| Formula | Space group | System | Functional | Result | experimental value |
|---|---|---|---|---|---|
| rhombohedral Y2Sc2AlN5 | #160 | point defect S_{N} (next to 6 Y), 1 in 15 | DFT (PBEsol) | lattice constant a 3.257 Å; lattice constant c 39.74 Å; mean distance from the doped site to its 6 nearest neighbours 2.538 Å; change in volume per atom 2.926 % | - |
| trigonal ordered NiP0.5As0.5 | #156 | - | DFT (PBEsol) | lattice constant a 3.497 Å; lattice constant c 4.913 Å | - |
| W2MoSi6 | Immm | - | DFT (PBE) | lattice constant a 3.226 Å; lattice constant b 7.869 Å; lattice constant c 9.678 Å; density 8.546 g/cm³; mean distance to the nearest neighbour 2.609 Å; shortest distance between two atoms 2.599 Å | - |
| rhombohedral ordered LiTa0.5Nb0.5O3 | #146 | - | DFT (PBEsol) | lattice constant a 5.201 Å; lattice constant c 14.19 Å | - |
| BiSbSeTe2 | P1 | Mg substituting for Bi (next to 1 Se and 5 Te), 1 in 6 | PBE+D3(BJ) | lattice constant a 4.210 Å; lattice constant b 7.298 Å; lattice constant c 10.20 Å; mean distance from the doped site to its 6 nearest neighbours 2.941 Å; change in volume per atom -2.154 % | - |
| FeSi-type RuSi | #198 | point defect Cu_{Ru}, 1 in 32 | DFT (PBE) | lattice constant a 4.732 Å; mean distance from the doped site to its 13 nearest neighbours 2.691 Å; change in volume per atom -0.250 % | - |
| hexagonal WN | #186 | - | DFT (LDA) | lattice constant a 2.872 Å; lattice constant c 6.356 Å; density 14.47 g/cm³; mean distance to the nearest neighbour 1.974 Å; shortest distance between two atoms 1.974 Å | WN (phase not stated): density = 15940 kg/m³ |
| SnGe | P3m1 | - | DFT (PBEsol) | lattice constant a 4.316 Å; lattice constant c 10.67 Å; density 5.538 g/cm³; mean distance to the nearest neighbour 2.594 Å; shortest distance between two atoms other than H 2.471 Å | - |
| eta2-AlCu | - | point defect Ga_{Al} (next to 3 Al and 8 Cu), 6.67% Ga | DFT (LDA) | lattice constant a 11.86 Å; lattice constant b 4.020 Å; lattice constant c 6.786 Å; mean distance from the doped site to its 11 nearest neighbours 2.643 Å; change in volume per atom -0.034 % | - |
| orthorhombic Sr2OI2 | #72 | - | DFT (PBE) | lattice constant a 7.746 Å; lattice constant b 13.04 Å; lattice constant c 6.543 Å; density 4.473 g/cm³; mean distance to the nearest neighbour 2.804 Å; mean distance from Sr to its 2 nearest neighbours 2.396 Å | a = 7.452, b = 12.983, c = 6.492 Å (re-indexing of a published X-ray powder pattern, on the paper's own axes) |
| orthorhombic RuWO5 | #38 | point defect N_{O} (next to 2 W), 20% N | DFT (PBEsol) | lattice constant a 3.741 Å; lattice constant b 3.857 Å; lattice constant c 12.49 Å; mean distance from the doped site to its 2 nearest neighbours 1.886 Å; change in volume per atom 0.425 % | - |
| trigonal ordered In0.25Ga0.75Te0.5Se0.5 | #156 | point defect Sb_{Te} (next to 3 Ga), 1 in 8 | PBE+D3(BJ) | lattice constant a 3.966 Å; lattice constant c 16.34 Å; mean distance from the doped site to its 3 nearest neighbours 2.631 Å; change in volume per atom -1.147 % | - |
| wolframite InTaO4 | - | - | DFT (r2SCAN) | lattice constant a 4.842 Å; lattice constant b 5.799 Å; lattice constant c 5.168 Å; density 8.235 g/cm³; mean distance to the nearest neighbour 1.962 Å; β of the conventional cell 91.32 ° | a = 4.826, b = 5.775, c = 5.155 Å (wolframite, powder XRD, on the paper's own axes) |
| In5Ga2AlSb8 | Amm2 | - | DFT (r2SCAN) | lattice constant a 4.526 Å; lattice constant b 18.09 Å; lattice constant c 12.81 Å | - |
| Sr2MgH6 | - | (10-10) thin film, about 9 Å thick (on the ordered crystal's own axes) | DFT (PBEsol) | lattice constant a 4.149 Å; lattice constant b 5.412 Å; height between the outermost atoms 8.063 Å | - |
| WHfSe4 | Cm | - | r²SCAN+D3(BJ) | lattice constant a 13.08 Å; lattice constant b 3.437 Å; lattice constant c 6.053 Å; density 8.396 g/cm³; mean distance to the nearest neighbour 2.571 Å; β of the conventional cell 99.69 ° | - |
| orthorhombic ordered Hf0.25Zr0.25Ti0.5Se2 | #25 | - | DFT (PBEsol) | lattice constant a 3.608 Å; lattice constant b 5.203 Å; lattice constant c 15.85 Å | - |
| ThCr2Si2-type BaRh2As2 | - | point defect P_{As}, 1 in 10 | DFT (r2SCAN) | lattice constant a 4.043 Å; lattice constant c 13.00 Å; mean distance from the doped site to its 4 nearest neighbours 2.318 Å; change in volume per atom -0.758 % | - |
| orthorhombic ordered Ge0.25Si0.75O2 | #65 | point defect N_{O} (site 3 of 3), 6.25% N | DFT (PBE) | lattice constant a 6.081 Å; lattice constant b 6.127 Å; lattice constant c 5.538 Å; mean distance from the doped site to its 3 nearest neighbours 1.847 Å; change in volume per atom 0.749 % | - |
| AlAs | - | point defect Cd_{Al}, 1 in 27 | DFT (PBE) | lattice constant a 5.743 Å; mean distance from the doped site to its 4 nearest neighbours 2.619 Å; change in volume per atom 0.763 % | - |
| monoclinic ordered Ge0.2Si0.8 | #5 | - | DFT (PBEsol) | lattice constant a 12.24 Å; lattice constant b 5.475 Å; lattice constant c 8.656 Å; density 2.994 g/cm³; mean distance to the nearest neighbour 2.361 Å; β of the conventional cell 135.0 ° | - |
| trigonal Sc3Ga2AlN6 | #156 | point defect Hg_{Ga} (site 1 of 2), 1 in 6 | DFT (PBE) | lattice constant a 3.387 Å; lattice constant c 16.05 Å; mean distance from the doped site to its 4 nearest neighbours 2.317 Å; change in volume per atom 2.164 % | - |
| PbSeO3 | P21/m | - | rVV10 | lattice constant a 4.535 Å; lattice constant b 5.611 Å; lattice constant c 6.698 Å | a = 4.544, b = 5.514, c = 6.634 Å (single crystal, single-crystal X-ray diffraction, on the paper's own axes) |
| trigonal Ti3NbAl2C2 | #156 | - | DFT (PBE) | lattice constant a 3.071 Å; lattice constant c 13.84 Å | - |
| rhombohedral ordered In0.5Ga0.5N | #160 | point defect Sn_{In}, 1 in 7 | DFT (PBEsol) | lattice constant a 3.358 Å; lattice constant c 16.56 Å; mean distance from the doped site to its 4 nearest neighbours 2.070 Å; change in volume per atom 0.567 % | - |
| monoclinic ordered Hf0.25Zr0.25Ti0.5Si | #6 | - | DFT (PBE) | lattice constant a 5.162 Å; lattice constant b 3.718 Å; lattice constant c 6.781 Å; β of the conventional cell 91.06 ° | - |
| hexagonal AuGaO2 | #194 | point defect Zn_{Ga}, 12.5% Zn | DFT (PBE) | lattice constant a 3.063 Å; lattice constant c 12.35 Å; mean distance from the doped site to its 6 nearest neighbours 2.101 Å; change in volume per atom 0.015 % | - |
| tetragonal ordered PbS0.5Se0.5 | #129 | - | DFT (r2SCAN) | lattice constant a 4.298 Å; lattice constant c 12.18 Å; density 7.758 g/cm³; mean distance to the nearest neighbour 2.992 Å; shortest distance between two atoms 2.962 Å | - |
| monoclinic Ba2SrTi3O9 | #8 | - | DFT (PBE) | lattice constant a 9.895 Å; lattice constant b 5.674 Å; lattice constant c 6.952 Å | - |
| orthorhombic InS | - | - | DFT (PBEsol) | lattice constant a 4.357 Å; lattice constant b 10.70 Å; lattice constant c 3.952 Å | a = 4.451, b = 10.65, c = 3.946 Å (orthorhombic, single crystal, 275 K, single-crystal X-ray diffraction, on the paper's own axes) |
| orthorhombic GeS | #62 | point defect Al_{Ge}, 12.5% Al | rev-vdW-DF2 | lattice constant a 10.07 Å; lattice constant b 3.633 Å; lattice constant c 4.528 Å; mean distance from the doped site to its 3 nearest neighbours 2.389 Å; change in volume per atom -0.973 % | - |
| trigonal MgCd3Zn2O6 | #156 | point defect In_{Zn} (site 1 of 2), 1 in 6 | DFT (r2SCAN) | lattice constant a 3.419 Å; lattice constant c 16.96 Å; mean distance from the doped site to its 4 nearest neighbours 2.105 Å; change in volume per atom 1.750 % | - |